{"compound": "monoclinic AgInZrTe4", "space_group": "C2/m", "method": "r2SCAN+rVV10", "net moment [μB per atom]": 0.0}
{"compound": "Cu2V2O7", "space_group": "Fdd2", "method": "r2SCAN+U", "volume [Å³ per atom]": 13, "measured": "volume 12.71 Å³/atom (diffraction)"}
{"compound": "orthorhombic SrHfO3", "space_group": "Pnma", "system": "(010) facet", "method": "DFT-r2SCAN", "surface energy [J/m²]": 1.3}
{"compound": "orthorhombic CsCuHfS3", "space_group": "Cmcm", "method": "an optimally tuned hybrid (PBE-based)", "tuned share of exact exchange at short range [%]": 27.9, "spread of the Wannier function that it's tuned on [Å²]": 2.70}
{"compound": "triclinic ZnTa2O5", "space_group": "P1", "method": "DFT-r2SCAN", "volume [Å³ per atom]": 14}
{"compound": "triclinic Cu4ZrO4", "space_group": "P-1", "method": "DFT-r2SCAN", "volume [Å³ per atom]": 13}
{"compound": "monoclinic BiFeInTe4", "space_group": "Pc", "method": "r2SCAN+rVV10", "largest atomic moment [μB]": 3.13, "magnetisation [T]": 0.00, "lead of parallel spins over the best other order [meV per magnetic atom]": -265}
{"compound": "tetragonal Cu5TeS4", "space_group": "I-4", "method": "r2SCAN+rVV10", "net moment [μB per atom]": 0.0}
{"compound": "triclinic Sc2SbS5", "space_group": "P-1", "method": "r2SCAN+rVV10", "volume [Å³ per atom]": 23}
{"compound": "ZnV3O6", "space_group": "Pc", "method": "r2SCAN+U", "energy of formation [eV per atom]": -2.3}
{"compound": "tetragonal Sr2NbO4", "space_group": "I4/mmm", "method": "DFT-r2SCAN", "volume [Å³ per atom]": 15}
{"compound": "orthorhombic Ti9Mo3Al4", "space_group": "Pmm2", "method": "DFT-r2SCAN", "energy of formation [eV per atom]": -0.3}
{"compound": "MnInF5", "space_group": "Pbam", "method": "r2SCAN+U", "largest atomic moment [μB]": 4.20, "magnetisation [T]": 0.00, "lead of parallel spins over the best other order [meV per magnetic atom]": -11}
{"compound": "orthorhombic HfGeAs2", "space_group": "Cmcm", "system": "without spin polarization", "method": "r2SCAN+rVV10", "volume [Å³ per atom]": 20}
{"compound": "monoclinic CaGdTiNbO6", "space_group": "Cc", "method": "DFT-r2SCAN", "shear modulus [GPa]": 79, "Young's modulus [GPa]": 207}
{"compound": "tetragonal Zr2GeO6", "space_group": "I41/a", "method": "DFT-r2SCAN", "energy of formation [eV per atom]": -3.1}
{"compound": "monoclinic HfFe2Co2Al8", "space_group": "C2/m", "method": "DFT-r2SCAN", "bulk modulus [GPa]": 140}
{"compound": "Nb2Mn2Fe2Si5", "space_group": "Ibam", "method": "DFT-r2SCAN", "energy of formation [eV per atom]": -0.5}
{"compound": "orthorhombic In2SnTe", "space_group": "Pmma", "method": "DFT-r2SCAN", "shear modulus [GPa]": 14, "Young's modulus [GPa]": 38}
{"compound": "rhombohedral LaCoSi2", "space_group": "R-3m", "system": "(10-14) facet, without spin polarization", "method": "DFT-r2SCAN", "surface energy [J/m²]": 1.3}
{"compound": "MgAlGeN3", "space_group": "P61", "method": "DFT-r2SCAN", "density [g/cm³]": 4.09, "cohesive energy [eV/atom]": 4.93}
{"compound": "rhombohedral CuOsO3", "space_group": "R-3c", "system": "(01-15) facet", "method": "DFT-r2SCAN", "surface energy [J/m²]": 1.1}
{"compound": "orthorhombic Tl3In2O5(OH)5", "space_group": "Pnma", "system": "(010) facet", "method": "r2SCAN+rVV10", "surface energy [J/m²]": 0.7}
{"compound": "rhombohedral Rh2S3", "space_group": "R-3c", "method": "r2SCAN+rVV10", "calculated band gap [eV]": 0.7, "measured": "Rh2S3 (orthorhombic, Pbcn): band gap 0.8 eV (thermal gap)"}
{"compound": "Ca3ZrO5", "space_group": "P3", "method": "DFT-r2SCAN", "calculated band gap [eV]": 4.5}
{"compound": "orthorhombic Mn7Ge", "space_group": "Imm2", "method": "DFT-r2SCAN", "density [g/cm³]": 6.77, "energy above competing phases [meV/atom]": 59, "cohesive energy [eV/atom]": 3.33, "states at Fermi level [per eV per atom]": 0.69}
{"compound": "rhombohedral YCo2Cu", "space_group": "R-3m", "system": "double counting: fixed, bands: r2scan, kelvin: 600", "method": "r2SCAN+DMFT at 600 K with a fixed double counting, paramagnetic", "paramagnet's gap by DMFT [eV]": 0.0, "paramagnet's largest lasting local moment along one axis by DMFT [μB]": 0.49, "largest instantaneous local moment along one axis by DMFT [μB]": 1.45}
{"compound": "rhombohedral NaTi2VN4", "space_group": "R-3m", "method": "DFT-PBEsol", "energy of formation [eV per atom]": -1.3}
{"compound": "orthorhombic Mg3MnScN4", "space_group": "Pmc21", "method": "DFT-r2SCAN", "remark": "the magnetic order is undecided", "net moment [μB per atom]": 0.0}
{"compound": "monoclinic SrCaSc2O5", "space_group": "P21/m", "method": "DFT-r2SCAN", "calculated band gap [eV]": 3.0}
{"compound": "NaRuO3", "space_group": "Pnma", "method": "DFT-HSE06", "calculated band gap [eV]": 1.4}
{"compound": "tetragonal AsCl5", "space_group": "P4/nmm", "method": "r2SCAN+rVV10", "net moment [μB per atom]": 0.0}